First-principles data

Q: What does HSE06 give for SrCo<sub>3</sub>V<sub>4</sub>O<sub>12</sub> (No. 204) (on the lattice of CaCo3V4O12) (remark: doubtful: the run may have ended in a false, metastable or unconverged electronic or spin state)?
A: The maximum spin magnetic moment on a single atom is 1.006 Bohr magnetons.

Task: estimate the HSE06 result for Hf3MnPd12 (P4/mmm) (+3% shear strain between [001] and [110]) (remark: doubtful: the result may have an error that comes from the set-up or the analysis).
Answer: maximum spin magnetic moment on a single atom 4.562 Bohr magnetons

Q: What does PBEsol+SOC give for NaUO3 (Pm-3m)?
A: The maximum spin magnetic moment on a single atom is 0.824 Bohr magnetons and the maximum absolute m<sub>orb</sub> over all atomic sites is 0.878 Bohr magnetons.
Measurements on NaUO3 (Pnma) find an ordered moment of 0.2 μB (for U, low-temperature neutron powder diffraction).

Q: What does LDA+U give for Sr2FeO4 (I4/mmm) (spins up-up-down-down)?
A: The maximum spin magnetic moment on a single atom is 3.557 Bohr magnetons.
In the lab, Sr2FeO4 (I4/mmm) shows an ordered moment of 2.65 μB (for Fe, 1.8 K, neutron powder diffraction).

Task: estimate the PBEsol result for trirutile CuTa<sub>2</sub>O<sub>6</sub> (-1.5% uniaxial strain along [110]).
Answer: maximum spin magnetic moment on a single atom 0.644 Bohr magnetons, elastic strain energy 2.191 meV atom⁻¹ and σ (uniaxial, tension positive) -3.902 GPa

Task: estimate the PBEsol result for NdBiO<sub>2</sub>Te (No. 11).
Answer: maximum spin magnetic moment on a single atom 2.848 Bohr magnetons and median energy of optical excitations 3.280 eV

Q: What does r2SCAN give for C14H20MnN2O10 (P-1)?
A: The maximum spin magnetic moment on a single atom is 4.587 Bohr magnetons.

Task: estimate the PBEsol result for CrNiF<sub>6</sub> (No. 148).
Answer: maximum spin magnetic moment on a single atom 1.779 Bohr magnetons

Task: estimate the r2SCAN result for VSe (No. 194) (+2.4% biaxial strain in the (10-10) plane) (remark: not the ground state).
Answer: maximum spin magnetic moment on a single atom 2.729 Bohr magnetons and mean biaxial stress (tension positive) 3.330 GPa

Task: estimate the HSE06 result for LaCrCl2F4 (I4/mmm) (spins ferromagnetic).
Answer: maximum spin magnetic moment on a single atom 2.876 Bohr magnetons

Task: estimate the rSCAN result for TiMnO<sub>3</sub>-II.
Answer: maximum spin magnetic moment on a single atom 4.107 Bohr magnetons
Experimentally, it has an ordered moment of 3.9 μB (for Mn, 2 K, neutron diffraction).

Q: What does HSE06 give for Cr<sub>2</sub>Se<sub>2</sub>ClI (No. 25)?
A: The maximum spin magnetic moment on a single atom is 3.137 Bohr magnetons.

Q: What does LDA+U give for ilmenite NiTiO<sub>3</sub>?
A: The maximum spin magnetic moment on a single atom is 1.697 Bohr magnetons.
When NiTiO3 (R-3) is measured, the ordered moment is 2.3 μB (for Ni, neutron diffraction).

Q: What does WC+U give for MgVSe<sub>2</sub> (No. 12)?
A: The maximum spin magnetic moment on a single atom is 2.428 Bohr magnetons.

Q: What does PBEsol+U give for wolframite-type MnMoO4 (P2/c)?
A: The maximum spin magnetic moment on a single atom is 4.487 Bohr magnetons.

Task: estimate the HSE06 result for VO<sub>2</sub> (No. 63) (+0.75% biaxial strain in the (001) plane).
Answer: maximum spin magnetic moment on a single atom 1.826 Bohr magnetons

Task: estimate the LDA result for CsScMnI6 (P312) (+1.5% biaxial strain in the (0001) plane).
Answer: maximum spin magnetic moment on a single atom 4.526 Bohr magnetons

Task: estimate the HSE06 result for BaCrS2 (P4/nmm) (+3% biaxial strain in the (001) plane, other dimensions held).
Answer: maximum spin magnetic moment on a single atom 3.573 Bohr magnetons

Task: estimate the HSEsol result for Co3N (P6322) (+1.6% biaxial strain in the (10-10) plane).
Answer: maximum spin magnetic moment on a single atom 1.482 Bohr magnetons

Task: estimate the mBJ result for Ba<sub>3</sub>HfMn<sub>2</sub>O<sub>9</sub> (No. 164) (+4.5% shear strain between [0001] and [11-20]).
Answer: maximum spin magnetic moment on a single atom 2.507 Bohr magnetons

Task: estimate the HSE06 result for MnGe<sub>2</sub>F<sub>6</sub> (No. 2).
Answer: maximum spin magnetic moment on a single atom 4.656 Bohr magnetons

Task: estimate the LDA result for MnMoIr6 (P-6m2) (spins 120° spiral).
Answer: maximum spin magnetic moment on a single atom 1.775 Bohr magnetons

Q: What does LDA (VWN) give for YUO4 (I41/amd)?
A: The maximum spin magnetic moment on a single atom is 0.983 Bohr magnetons.

Task: estimate the MVS result for LiLa<sub>2</sub>FeO<sub>6</sub> (No. 148) (-3% biaxial strain in the (11-20) plane) (remark: not the ground state).
Answer: maximum spin magnetic moment on a single atom 2.657 Bohr magnetons

Task: estimate the r²SCAN-L result for NiMn2TiO6 (R3).
Answer: maximum spin magnetic moment on a single atom 4.002 Bohr magnetons

Task: estimate the rMS-RPBEl result for Cs<sub>2</sub>FeBrF<sub>6</sub> (No. 139) (-2.4% uniaxial strain along [110]).
Answer: maximum spin magnetic moment on a single atom 2.761 Bohr magnetons

Q: What does PBEsol give for BaCeCo2O6 (P4/mmm) (at 4 GPa) (remark: doubtful)?
A: The maximum spin magnetic moment on a single atom is 0.916 Bohr magnetons.

Q: What does PBEsol give for CdMnGe (No. 129) (on the lattice of CdMnSi) (remark: doubtful)?
A: The maximum spin magnetic moment on a single atom is 1.943 Bohr magnetons.

Q: What does HSE06 give for CaFeOTe (P21/m) (+1% biaxial strain in the (001) plane)?
A: The maximum spin magnetic moment on a single atom is 3.536 Bohr magnetons.

Q: What does HSE06 give for AuNi2VS4 (P-42m) (on the lattice of AgNi2VS4)?
A: The maximum spin magnetic moment on a single atom is 0.926 Bohr magnetons.

Task: estimate the HSE06 result for Rb<sub>2</sub>NaFeBr<sub>6</sub> (No. 71) (spins 120° spiral).
Answer: maximum spin magnetic moment on a single atom 4.012 Bohr magnetons and ΔE vs. the FM-start solution -10.70 meV per Fe atom

Task: estimate the HSE06 result for V<sub>2</sub>MoO<sub>6</sub> (No. 162) (+3.6% biaxial strain in the (0001) plane).
Answer: maximum spin magnetic moment on a single atom 1.708 Bohr magnetons